Calculated properties

Formula  Symmetry  Case  Functional  V/N [Å^3/atom]  measured
monoclinic IrPdNi2Si4  Pm  -  RPBE  14  -
LaTe3  Cmcm  -1% uniaxial strain along [010]  DFT (LDA)  31  -
tetragonal W3MoO12  I4mm  -2.4% axial strain in the [110] direction  PET-OMAD-S (machine-learned potential)  14  -
trigonal MgZn2S3  P3m1  -  DFT-PBEsol  20  -
orthorhombic ScPb2NbO6  Amm2  biaxially strained by +1% in the (100) plane  PET-OMAD-S (machine-learned potential)  14  -
rhombohedral PbZnS2  R-3m  biaxially strained by -1.5% in the (0001) plane  rev-vdW-DF2  25  -
monoclinic IrPdNi2Ge4  Pm  -  DFT (LDA)  14  -
Tl4Cl7  R-3m  at 4 GPa  DFT-PBEsol  26  -
rock-salt LaSe  Fm-3m  -  DFT-PBE  28  volume = 27.60 Å³/atom (diffraction)
InAlSe3  R-3c  at 6 GPa  PET-OMat-S+D3(BJ) (machine-learned potential)  21  -
hexagonal CaPt2Al9  P6/mmm  biaxially strained by +1% in the (0001) plane  MACE-MPA-0 (machine-learned potential)  19  -
CdSnSbBi  Pmm2  -1% biaxial strain in the (100) plane  rev-vdW-DF2  28  -